DFT results

We ran r2SCAN on Pd2Au3In2 (space group C2/m) (remark: without LO-TO splitting) and found that its maximum zone-center phonon frequency (no LO-TO splitting) is 160 cm^-1.
When Ag2 Cd1 Ge1 S3 Se1 (space group Cm) is calculated with HSE06, the mean distance between the silver site and the 4 closest atoms is 2.585 Å.
We ran mBEEF on Bi2 Cl1 S4 Sc1 (space group C2/m) (at a pressure of 1.5 GPa) and found that its harmonic mean of the directional hole effective masses is 0.683 m₀.
When C1 S2 (space group Cmce) is calculated with vdW-DF3-opt2, the calculated E_gap is 3.2 eV.
When Ti7Mo (space group P4/mmm) is calculated with r2SCAN, the mean atomic volume is 17 Å3/atom.
We ran PBEsol on Ag1 Cu3 S4 Se2 Sn2 (space group P1) and found that its mean atomic volume is 22 Å3/atom.
When CdSiN2 (space group I-42d) (+1.2% biaxial strain in the (001) plane) is calculated with GLLB-SC, the electron effective mass is 0.32 m₀.
In experiments on NbO2 (I41/a), the volume is 11.72 Å³/atom (diffraction). When NbO2 (space group Fmm2) is calculated with rVV10, the mean atomic volume is 13 Å3/atom.